Within rev-vdW-DF2, the cerium silicide CeSi (Pnma) is found to have a volume of 23.1 Å³ per atom. Experiment gives it a volume of 24.42 Å³/atom (diffraction).

Within rev-vdW-DF2, honeycomb Li<sub>2</sub>IrO<sub>3</sub> is found to have a lattice constant a of 5.054 Å, a lattice constant b of 8.948 Å, a lattice constant c of 5.118 Å and a cell angle β of 109.00 degrees. As measured, it has a = 5.17, b = 8.937, c = 5.123 Å (powder XRD, on the paper's own axes).

the sodium iron oxide NaFeO<sub>2</sub> (Pna2<sub>1</sub>) was studied in DFT-PBEsol, where its calculated least direct gap equals 1.51 eV.

Within PBE0, m-GaTe (remark: the highest of several in any direction) is found to have a LO phonon at Γ of 277 cm⁻¹.

rock-salt NaI was studied in hybrid DFT (HSE06), where its electronic permittivity equals 3.14. When it is measured, the electronic permittivity is 2.9 (from n squared).

YAG (Y<sub>3</sub>Al<sub>5</sub>O<sub>12</sub>) (Ia-3d) was studied in revPBE+D3 (remark: the highest of several), where its LO phonon at Γ equals 840 cm⁻¹.

Fe2P-type Pt2Ge (P-62m) was studied in hybrid DFT (HSE06), where its lattice constant a equals 6.693 Å and its lattice constant c equals 3.549 Å. When Pt2Ge (P-62m) is measured, a = 6.67, c = 3.52 Å (C22).

Within AM05, the thallium chloride TlCl (Pm-3m) (remark: without LO-TO splitting) is found to have a highest zone-center phonon of 28 cm⁻¹. As measured, TlCl (Pm-3m) has a zone-centre TO phonon of 63.71 cm⁻¹.